First-principles data

Experiment gives C10H12N2 (P-1) a volume of 8.84 Å³/atom (100 K, diffraction). Within rVV10, C10H12N2 (P-1) (remark: doubtful: two programs disagree under rVV10) is found to have a cell volume per atom of 8.5 Å^3/atom.
C2Cl4N3P (Cmcm, orthorhombic) (at 2 GPa) was studied in HSE06+D3(BJ), where its cell volume per atom equals 17.3 Å^3/atom.
ScSiGe (Cmcm, orthorhombic) was studied in PBEsol, where its cell volume per atom equals 17.1 Å^3/atom.
Within GFN1-xTB (tight binding), spinel zinc gallate (+0.8% uniaxial strain along [001]) is found to have a cell volume per atom of 11.7 Å^3/atom.
Within HSE06+D3, C4H6N6Se3 (C2/c, monoclinic) is found to have a cell volume per atom of 12.9 Å^3/atom.
Experimentally, unstrained AgGaS2 (I-42d) has a volume of 21.30 Å³/atom (diffraction). silver gallium sulfide (AgGaS2) (P3m1, trigonal) (+1.5% uniaxial strain along [11-20]) was studied in PET-OMat-S (machine-learned potential), where its cell volume per atom equals 19.6 Å^3/atom.
Within AM05, MgPbS2 (P3m1, trigonal) is found to have a cell volume per atom of 28.9 Å^3/atom.
WHfO4 (I4_1md, tetragonal) was studied in SevenNet-0 (machine-learned potential), where its cell volume per atom equals 12.7 Å^3/atom.
Within PBEsol, Ni2Fe5Mn (Pmmm, orthorhombic) is found to have a cell volume per atom of 11.2 Å^3/atom.
Within r2SCAN, HgLi2GeTe2S2 (C2, monoclinic) is found to have a cell volume per atom of 26.2 Å^3/atom.
Within MACE-MPA-0 (machine-learned potential), LaLuCu2O5 (Cm) (+2.4% uniaxial strain along [010]) is found to have a cell volume per atom of 13.2 Å^3/atom.
Within PBEsol, Al5Cu3Pt2 (P4/mmm, tetragonal) is found to have a cell volume per atom of 13.6 Å^3/atom.
When PbO (Pbcm) at ambient pressure is measured, the volume is 19.08 Å³/atom (diffraction). Within PET-OMAD-S+D3(BJ) (machine-learned potential), beta-lead(II) oxide (Pbcm, orthorhombic) (at 0.5 GPa) is found to have a cell volume per atom of 17.4 Å^3/atom.
NbHfCSi (R3m, rhombohedral) was studied in r2SCAN, where its cell volume per atom equals 14.8 Å^3/atom.
Within PBEsol, Zn6CuRuSr2 (C2/m, monoclinic) (+1% biaxial strain in the (001) plane) is found to have a cell volume per atom of 20.2 Å^3/atom.
FeRh5 (P4/mmm, tetragonal) (at 15 GPa) was studied in MACE-MPA-0 (machine-learned potential) (remark: not the ground state), where its cell volume per atom equals 13.2 Å^3/atom.
TiCdTeO6 (P-31m, trigonal) was studied in r2SCAN, where its cell volume per atom equals 12.9 Å^3/atom.
Sr3SnGe5P6 (Cm) was studied in PET-OMat-S (machine-learned potential), where its cell volume per atom equals 23.5 Å^3/atom.
Experimentally, Rh3Pu (Pm-3m) has a volume of 16.51 Å³/atom (diffraction). Within LDA, Rh3Pu (Pm-3m, cubic) is found to have a cell volume per atom of 14.9 Å^3/atom.
Within OFR2, AgCo3Ir2 (P3m1, trigonal) is found to have a cell volume per atom of 13.0 Å^3/atom.
As measured, unstrained CuNb13O33 (C2/m) has a volume of 14.04 Å³/atom (294 K, diffraction). CuNb13O33 (C2/m) (+3% biaxial strain in the (100) plane) was studied in PET-MAD-S 1.6 (machine-learned potential), where its cell volume per atom equals 14.7 Å^3/atom.
tungsten tetrafluoride (WF4) (I4/mmm, tetragonal) was studied in r²SCAN+rVV10, where its cell volume per atom equals 12.3 Å^3/atom.
SnMg2SiN4 (I-4, tetragonal) (-3% biaxial strain in the (001) plane) was studied in r2SCAN, where its cell volume per atom equals 11.9 Å^3/atom.
CdMgSe2 (R-3m, rhombohedral) was studied in PBEsol+D3(BJ), where its cell volume per atom equals 20.5 Å^3/atom.
Ni3Pt3Ge4 (Cm, monoclinic) (at 2.5 GPa) was studied in PBEsol, where its cell volume per atom equals 14.2 Å^3/atom.
Within r2SCAN, CrRu2TaN4 (R3m, rhombohedral) is found to have a cell volume per atom of 10.1 Å^3/atom.
Within PBEsol, ZrMn6AlIn3Sn2 (P-6m2) (no spin) is found to have a cell volume per atom of 15.6 Å^3/atom.
Within r²SCAN-L, AlBaBr6 (Fm-3m, cubic) is found to have a cell volume per atom of 44.8 Å^3/atom.
BiCuO2 (P2_1/m, monoclinic) (-0.75% biaxial strain in the (001) plane) was studied in PET-OMAD-S (machine-learned potential), where its cell volume per atom equals 15.8 Å^3/atom.
Experiment gives HgEu (Pm-3m) a volume of 29.21 Å³/atom (diffraction). Within PBEsol, HgEu (Pm-3m, cubic) (started as CsCl type) is found to have a cell volume per atom of 27.4 Å^3/atom.
Within PBEsol, In3Ga4Sb3As4 (R3m) (-2% biaxial strain in the (10-10) plane) is found to have a cell volume per atom of 26.9 Å^3/atom.
CuLaSb2O7Cl (P4/mmm, tetragonal) (at 3 GPa) was studied in PBEsol, where its cell volume per atom equals 14.5 Å^3/atom.